rhombohedral Rb2SnCl6 in #148; PBEsol (remark: without LO-TO splitting); top optical phonon: 300 cm⁻¹ [experimental value: Rb2SnCl6 (Fm-3m): highest zone-centre phonon 318.2 cm⁻¹ (single crystal, 295 K, Raman)]
BiSbO4 in Cmc21; PBEsol (remark: doubtful); hole mass (harmonic mean over directions): 1.638 m_e
Na2Ni2PdSe4 in C2/m; HSE06; energy of mixing from Na2Pd3Se4 and Na2Ni3Se4 in the Fmmm structure: -7.278 meV/atom
orthorhombic KHg2InSe4 in #23; HSE06; bulk modulus: 15 GPa